First-principles data

formula, symmetry, case, method, result, experiment
triclinic C₁₄H₁₂N₂S₄, No. 2, at 2 GPa, rVV10, reciprocal of the direction-averaged inverse hole effective mass 2.985 m_e, -
orthorhombic Pt₂SiSn, No. 43, -, DFT-HSE06, density of states N(E) averaged over approximately E_F ± 0.4 eV 0.300 states/eV per atom, -
orthorhombic AuIF₆, No. 71, -, optB88-vdW, mean atomic volume 22.2 Å³ per atom, -
layered perovskite Nb₂Sr₂O₇, No. 36, -, DFT-r2SCAN, mean atomic volume 13.9 Å³ per atom, volume 13.58 Å³/atom (diffraction)
tetragonal CrLaCl₂F₄, No. 139, spins alternating (001) planes, r2SCAN+rVV10, total magnetic moment per atom 0.00 Bohr magnetons per atom, -
monoclinic Rh₄V₄As₃P, No. 6, -, DFT-PBEsol, mean atomic volume 13.7 Å³ per atom, -
monoclinic IrCaSr₂S₆, No. 14, -, optB88-vdW, ΔE_f -1.47 eV per atom, -
rhombohedral Cd₂BO₃F, No. 167, -, optB88-vdW, computed band gap 2.05 eV, -